Calculated properties

1. BrCa2Cl3(11-20) surface (space group P-6m2), 4.7 Å slab: DFT-r2SCAN calculated minimum direct band gap 5.388 eV
2. SiGe5C6 (space group P31m), (10-10) surface, 9.5 Å film: DFT (LDA) (remark: doubtful: it includes the strain energy of another functional's geometry) surface formation energy 1.30 J/m2
3. 3C-SiC (space group F-43m), In substituting for Si, 1 in 27: DFT-r2SCAN (remark: doubtful) total spin magnetic moment of the cell 0.989 μ_B
4. MoSeTe (space group P-6m2): rev-vdW-DF2 a 3.418 Å, lattice constant c 27.14 Å
5. L10 PdAu (space group P4/mmm), (110) surface, 12.0 Å film: DFT-r2SCAN (remark: doubtful: it includes the strain energy of another functional's geometry) surface formation energy 1.40 J/m2
6. Ga3In3Se4Te2 (space group Cm), two-dimensional structure, 2-layer slab: revTPSS electron band mass 0.16 m₀
7. Ag5Au (space group P-3m1), Ag_{i}^{×}, 24-atom host supercell, Au-rich regime: SevenNet-l3i5 (machine-learned potential) defect formation energy 3.79 eV
8. AuCu3-type Ga3Lu(1 1 1) surface, 7.2 Å slab: DFT (LDA) vacuum work function 4.34 eV
9. B2K2O6Zr (space group R-3m): DFT-r2SCAN calculated band-gap energy 4.09 eV
10. F4LiSc (space group C2/m): DFT-PBE highest phonon frequency at q = 0 for the cell used in the calculation 530.3 cm-1
11. CdO3P (space group R3): PBE+D3(BJ) formation energy -1.43 eV/atom
12. Cd3Mg2S4Se2Zn (space group P3m1): DFT-PBEsol formation energy -0.86 eV/atom
13. Ge2Si2TiW (space group F222): DFT-PBEsol θD from elastic constants 479.7 K
14. NbP2Ta (space group Imm2), Nb_{P}^{×} (next to 2 Nb and 4 Ta), vs. pure elements, 36 atoms/cell: SevenNet-0 (machine-learned potential) defect formation energy 3.84 eV
15. Ba2O12PbSn4Sr (space group I4/mmm): DFT-PBE (remark: doubtful) harmonic mean of the directional hole effective masses 1.089 m₀
16. rhombohedral Sb2Se3, V_{Sb}^{×}, 35-atom host supercell, Se-rich regime: PBEsol+D3(BJ) (remark: doubtful: it includes the strain energy of another functional's geometry) defect formation energy 1.57 eV
17. rock-salt ZrN (space group Fm-3m): DFT-PBE bulk modulus B0 251 GPa [experiment: bulk modulus 248 GPa]
18. AlIn3Sb4 (space group P-43m): PET-OMAD-S (machine-learned potential) enthalpy of mixing ΔH_mix from the F-43m end members AlSb and InSb 6.271 meV/atom
19. Cd3Mg3SeTe5 (space group P3m1): DFT-PBE calculated widest DOS gap near the Fermi level EF 1.190 eV, calculated energy gap between occupied and unoccupied states 1.190 eV
20. CoFeTe2(1 0 0) surface (space group Imm2), 9.8 Å slab: RPBE (remark: doubtful) near-Fermi-level density of states (DOS, window half-width ≈ 0.2 eV) 0.848 states/eV per atom, spin polarization near the Fermi level -13.30 %, maximum spin magnetic moment on a single atom 2.026 μ_B
21. Cu3Au-type Pt3V(1 1 1) surface, 9.0 Å slab: DFT-PBE calculated band-gap energy 0.00 eV
22. ClFRb2 (space group P4/mbm): SevenNet-0 (machine-learned potential) formation energy -2.24 eV/atom
23. Hf2S3Se5Sn2 (space group Cm), two-dimensional structure, 1-layer: rev-vdW-DF2 calculated minimum direct band gap 1.364 eV
24. α-Si3N4 (space group P31c), S substituting for N (site 4 of 4), 1 in 16: LAK total spin magnetic moment of the cell 1 μ_B, maximum spin magnetic moment on a single atom 0.087 μ_B
25. rock-salt ScSb (space group Fm-3m), (001) surface, 17.6 Å film: PBE+rVV10L near-Fermi-level density of states (DOS, window half-width ≈ 0.2 eV) 0.187 states/eV per atom
26. SiGe3S8 (space group C2): HSE06@PBE calculated widest DOS gap near the Fermi level EF 2.568 eV, calculated energy gap between occupied and unoccupied states 2.568 eV
27. GeN4Si2 (space group P21/m), C_{N} (site 3 of 4), 1 in every 16 substituted: DFT-HSE06 calculated widest DOS gap near the Fermi level EF 2.645 eV, calculated energy gap between occupied and unoccupied states 2.133 eV, total spin magnetic moment of the cell 1 μ_B, maximum spin magnetic moment on a single atom 0.397 μ_B
28. C3Ge2 (space group R3m), two-dimensional structure, 2-layer slab: rev-vdW-DF2 near-Fermi-level density of states (DOS, window half-width ≈ 0.2 eV) 0.129 states/eV per atom
29. AlN2Sc (space group P3m1): DFT (LDA) a 3.305 Å, lattice constant c 5.034 Å
30. alpha-CTa2(10-10) surface (space group P-3m1), 5.4 Å slab: DFT (LDA) vacuum work function 3.45 eV
31. LaRu2Si2 (space group I4/mmm), V_{Ru}^{×}, vs. pure elements, 25 atoms/cell: DFT (LDA) (remark: doubtful: it includes the strain energy of another functional's geometry) defect formation energy 2.69 eV
32. MoSe3Y (space group P3m1): DFT (LDA) near-Fermi-level density of states (DOS, window half-width ≈ 0.2 eV) 0.873 states/eV per atom, spin polarization near the Fermi level -0.46 %, maximum spin magnetic moment on a single atom 0.119 μ_B